DFT results

monoclinic PdNiSi$_2$ (P2$_1$/m), under biaxial strain of +1% in the (001) plane by DFT-PBE => calculated band gap E$_g$ 0.0 eV
rhombohedral Ge$_7$Si (R3) by AM05 => density of states within about 0.2 eV of the Fermi energy 0.149 states/eV per atom
trigonal Cs$_4$Cu$_6$Te$_5$ (P31m), under biaxial strain of +1.6% in the (11$\bar{2}$0) plane by DFT-PBE => elastic strain energy -0.115 meV per atom, mean biaxial stress (tension positive) -0.056 GPa
cubic BaTiO3 (Pm-3m), -0.5% uniaxial strain along [110] by DFT-PBEsol => electron band mass 0.57 m_0; vs experiment: unstrained BaTiO3 (P4mm): electron mass = 6.5 m_e
rhombohedral Ga$_4$AlN$_5$ (R$\bar{3}$m) by DFT-PBEsol => calculated band gap E$_g$ 1.1 eV; vs experiment: Al0.2Ga0.8N (alloy, wurtzite, P63mc): band gap = 3.88 eV (film, 295 K, optical transmission)
θ-TaN (P-6m2) by DFT (LDA) => density of states within about 0.2 eV of the Fermi energy 0.038 states/eV per atom
monoclinic Ti$_5$MoC$_6$ (C2/m) by DFT (LDA) (remark: doubtful: it includes the strain energy of another functional's geometry) => enthalpy of formation -0.8 eV per atom
monoclinic TaVO$_5$ (P2/m), (001)-plane biaxial strain: +3%, cell clamped out of plane by DFT-PBE (remark: doubtful) => electron band mass 1.32 m_0
monoclinic GaAlO$_3$ (Cm), +1.6% [001] uniaxial strain by DFT-PBEsol => distance from gallium to the furthest atom in its first coordination sphere 2.051 Å, ⟨ε$_⊥$⟩ -0.540 %
monoclinic CdZn$_2$STe$_2$ (Cm) by DFT (r2SCAN) => enthalpy of formation -0.6 eV per atom
tetragonal MgSnS$_2$ (P4/mmm) by DFT-PBE => density of states within about 0.2 eV of the Fermi energy 0.059 states/eV per atom
Co2Cu (P-3m1), +1% biaxial strain in the (0001) plane by DFT-PBEsol => net spin moment 1.1 μB/atom
tetragonal InRuSn$_4$ (I4/mcm) by DFT-PBE => min. optical phonon freq. at Γ (imag. as negative) 22.31 1/cm
trigonal ZrSn$_2$S$_3$Se$_3$ (P3m1) by rev-vdW-DF2 => calculated band gap E$_g$ 0.2 eV
cubic Ir$_3$Ge$_7$ (Im$\bar{3}$m), -0.5% [001] uniaxial strain by DFT-PBEsol => calculated band gap E$_g$ 0.0 eV; vs experiment: unstrained Ir3Ge7 (Im-3m): band gap = 0 eV (a metal, no gap)
rutile GeO2 (P42/mnm) by r²SCAN+rVV10 => calculated direct band gap 2.172 eV; vs experiment: band gap = 4.68 eV (rutile)